First-principles data

spinel Al2CdSe4 by HSE06 -> calculated band gap 2.39 eV [measured: Al2CdSe4 (I-4): band gap 3.07 eV (single crystal, 85 K, transmittance and reflectance)]
calcium scandium gallium oxide Ca2ScGaO (P4/mmm, No. 123) by HSE06 -> calculated band gap 0.00 eV